MgSc₂Ir (P4/mmm), on the lattice of MgSc2Ni by PBEsol => average nearest-neighbor distance 2.846 Å, average distance from the Ir site to its 8 nearest neighbors 2.754 Å
AlB2-type TaB₂ (P6/mmm) by BEEF-vdW => volume per atom 9.2 Å3/atom [observed: volume = 8.81 Å³/atom (diffraction)]
Al₃P₂Sb (P4̄m2) by PET-MAD-S 1.6+D3(BJ) (machine-learned potential) => min. optical phonon freq. at Γ (imag. as negative) 52.94 cm-1
ScTaO₄ (I4̄m2) by PBEsol => directional harmonic mean hole mass ⟨1/m_h*⟩⁻¹ 1.746 mₑ, isotropic shear modulus μ (Hill approximation) 55.59 GPa, polycrystalline Young's modulus (Hill) 151.0 GPa, elastic stiffness coefficient c11 396.5 GPa, elastic stiffness coefficient c12 102.1 GPa
Heusler NbCo₂Al (Fm3̄m), +1.6% biaxial strain in the (001) plane, other dimensions held by PBEsol (remark: without LO-TO splitting) => maximum zone-center phonon frequency (no LO-TO splitting) 313 cm-1
GaBAsSb (P3m1) by PET-MAD-S 1.6 (machine-learned potential) (remark: without LO-TO splitting) => maximum zone-center phonon frequency (no LO-TO splitting) 644 cm-1
Ca₃Cu₂Zn₂P₄ (P3̄m1), -3% uniaxial strain along [0001] by PBEsol (remark: without LO-TO splitting) => maximum zone-center phonon frequency (no LO-TO splitting) 320 cm-1
GeBiTe2Se (C2) by HSE06+D3(BJ) => min. optical phonon freq. at Γ (imag. as negative) 21.14 cm-1
Ni₃Sn₄ (C2/m), at 10 GPa by r2SCAN => longest Ni bond length in the first coordination shell 2.676 Å, ΔV/V_0 -7.152 %
ZnCdSn₂P₃As (P1), +2% biaxial strain in the (001) plane by PBEsol => calculated E_g 0.18 eV
Zr₂RhZn (Fm3̄m) by HSE06 => formation energy from the elements -0.51 eV atom⁻¹
Cd₅SSe₃Te (R3m) by r2SCAN+rVV10 => directional harmonic mean hole mass ⟨1/m_h*⟩⁻¹ 0.275 mₑ
Sc₃In₃GaN₇ (R3m), +1% biaxial strain in the (0001) plane by PBEsol (remark: doubtful) => static k value 61.1
ZrAuGa (P6₃mc) by PET-OMat-S (machine-learned potential) => incompressibility 118 GPa
BaCu₂Ga₂ (I4/mmm) by r2SCAN => volume per atom 21.1 Å3/atom
NaLi2Bi (R3m) by B3PW91 => calculated direct band gap 0.903 eV
AsSBr (P2₁/m) by vdW-DF3-opt1 => directional harmonic mean hole mass ⟨1/m_h*⟩⁻¹ 1.146 mₑ
BaNi (P6₃/mmc) by PBEsol => elastic stiffness coefficient c33 102.3 GPa, elastic stiffness coefficient c44 11.66 GPa, Poisson's ratio (Voigt–Reuss–Hill average) 0.343, polycrystalline longitudinal sound velocity 3.111 km s⁻¹, transverse elastic wave velocity in the polycrystal 1.521 km s⁻¹, Debye temperature Θ_D from the average sound velocity 172.3 K
SrPbSn₂O₆ (R3), +1.6% uniaxial strain along [0001] by r2SCAN (remark: without LO-TO splitting) => maximum zone-center phonon frequency (no LO-TO splitting) 611 cm-1
TiVSn₂O₈ (Immm) by rVV10+U => max. atomic spin moment m_s 0.997 Bohr magnetons
Zr₂HfTi₃O₂ (Imm2) by vdW-DF2 => calculated E_g 0.00 eV
SrRhGa (P4/nmm), -0.75% biaxial strain in the (001) plane by MACE-MPA-0 (machine-learned potential) => min. optical phonon freq. at Γ (imag. as negative) 84.70 cm-1
Pd6InSb (P-6m2) by PET-OMat-S (machine-learned potential) => volume per atom 16.5 Å3/atom
Zr₂PdSi₂ (C2/m) by HSE06 => D(E) averaged from about 0.4 eV below to about 0.4 eV above E_F 0.455 states/eV per atom